| Compound | Space group | System | Functional | Result | observed |
|---|---|---|---|---|---|
| Be | P63/mmc | - | DFT-PBEsol | bulk resistivity × MFP, basal plane 17.08 10⁻¹⁶ Ω m²; product of resistivity and electron mean free path along the c direction 23.28 10⁻¹⁶ Ω m²; VRH Poisson's ratio 0.055; aggregate compressional wave velocity VP 13.23 km s⁻¹; polycrystalline transverse sound velocity 9.076 km s⁻¹; Debye temperature ΘD from the average sound velocity 1480 K | Poisson's ratio 0.05 (hexagonal), longitudinal speed of sound 12.89 km/s (polycrystal, 295 K), transverse speed of sound 8.88 km/s (polycrystal, 295 K), Debye temperature 1000 K (calorimetric, specific heat) |
| InGaAsSb | Pmm2 | uniaxially strained by -1.2% along [100] | DFT-PBE | a 4.308 angstrom; b lattice parameter 4.397 angstrom; lattice constant c 6.260 angstrom; calculated density 5.338 g/cm^3; average nearest-neighbor distance 2.619 angstrom; minimum distance from Sb to its nearest neighbors 2.679 angstrom | - |
| Hf3S4Se2 | P-3m1 | - | rVV10 | E_f -1.56 eV per atom | - |
| WN (tungsten mononitride) | P63mc | - | DFT-r2SCAN | mean atomic volume 11.8 Å^3/atom | WN (P-6m2): volume 10.23 Å³/atom (diffraction) |
| Al6N5Sb | Cm | - | DFT-r2SCAN | E_f -1.13 eV per atom | - |
| Br2Cl3F3 | Cm | +0.75% (001) biaxial strain | PBE+D3(BJ) | longest Br–neighbour distance in the first coordination sphere 2.579 angstrom; ε⊥ (normal to the (001) plane) -0.514 % | - |
| Hg2SeS | P-4m2 | - | SevenNet-l3i5 (machine-learned potential) | mean atomic volume 28.9 Å^3/atom | - |
| wurtzite gallium(III) arsenide | - | uniaxially strained by +1.5% along [0001] | DFT-r2SCAN | lowest q = 0 optical phonon frequency ν_opt (minus sign if imaginary) 62.16 cm-1 | - |